DFT results

According to r2SCAN, orthorhombic Sr₃Ni₇N₄ (Immm, no. 71) has a magnetic moment of 0.00 μB per atom.
At the r2SCAN level, Ho2Au3 (I4/mmm) shows a formation energy of -0.95 eV per atom.
At the PBEsol+DMFT at 600 K with a fixed double counting, paramagnetic level, TiGeSb (P4/nmm) shows a paramagnet's gap by DMFT of 0.0 eV, a mass enhancement by DMFT of 1.14, an electronic heat capacity coefficient γ by DMFT, per formula unit of 3.5 mJ/(mol K²), a largest instantaneous local moment along one axis by DMFT of 1.65 μB and a paramagnet's largest lasting local moment along one axis by DMFT of 0.12 μB.
At the HSE06 level, tetragonal Li₂SnGeS₄ (I4̄2m, no. 121) shows a computed least direct gap of 2.47 eV and a computed band gap with spin-orbit coupling of 2.20 eV.
At the r2SCANh level, orthorhombic Ti₃GeO₈ (C222, no. 21) shows a computed least direct gap of 3.70 eV, a density of 4.30 g/cm³ and an energy above competing phases of 32 meV/atom.
As measured, Au (Fm-3m) has a density of 19.3 g/cm³ (native gold) and a cohesive energy of 3.8 eV per atom (heat of sublimation). According to r2SCAN, cubic Au (Fm3̄m, no. 225) has a density of 18.65 g/cm³, a cohesive energy of 3.42 eV/atom and a states at Fermi level of 0.268 per eV per atom.
According to r2SCAN+rVV10, monoclinic SrBeF₄ (P2₁/c, no. 14) has a formation energy of -3.96 eV per atom.
According to r2SCAN, hexagonal WOsB₄ (P6̄m2, no. 187) has a density of 12.51 g/cm³, an energy above competing phases of 61 meV/atom, a cohesive energy of 7.11 eV/atom and a states at Fermi level of 0.29 per eV per atom.
According to PBEsol+DMFT at 600 K with a fixed double counting, paramagnetic, monoclinic SrSm₃Mn₄O₁₂ (Pm, no. 6) (double counting: fixed, bands: pbesol, kelvin: 600) (remark: 4f levels left out; 4f moments left out) has a paramagnet's gap by DMFT of 0.0 eV, a paramagnet's largest lasting local moment along one axis by DMFT of 3.59 μB and a largest instantaneous local moment along one axis by DMFT of 3.76 μB.
At the r2SCAN level, tetragonal SmCr₄Al₈ (I4/mmm, no. 139) shows a volume of 16.4 Å³ per atom.
At the r2SCAN level, Li2Ba2Tl (C2/c) shows a density of 4.54 g/cm³, an energy above competing phases of 2 meV/atom, a cohesive energy of 2.11 eV/atom and a states at Fermi level of 0.45 per eV per atom.
According to r2SCAN, rhombohedral CaPb₂Sb₂ (R3̄m, no. 166) has a density of 6.89 g/cm³, an energy above competing phases of -50 meV/atom, a cohesive energy of 3.08 eV/atom and a states at Fermi level of 0.04 per eV per atom.
At the r2SCAN+rVV10 level, kagome Fe₃Sn₂ (R3̄m, no. 166) shows a density of 8.34 g/cm³, an energy above competing phases of 42 meV/atom, a cohesive energy of 4.30 eV/atom and a states at Fermi level of 0.57 per eV per atom.
At the the RPA on formation and cohesion (on r2SCAN's orbitals) level, tetragonal Li₂InAlSe₄ (I4̄, no. 82) (remark: from fcc In) shows a formation energy by the RPA of -1.176 eV per atom.
In the lab, SiSe2 (Ibam) shows a volume of 28.28 Å³/atom (diffraction). According to r2SCAN+rVV10, orthorhombic SiSe₂ has a volume of 28.0 Å³ per atom.
According to r2SCAN, a (130) slab of monoclinic ZrMoO₅ (C2/c, no. 15) has a surface energy of 0.57 J/m².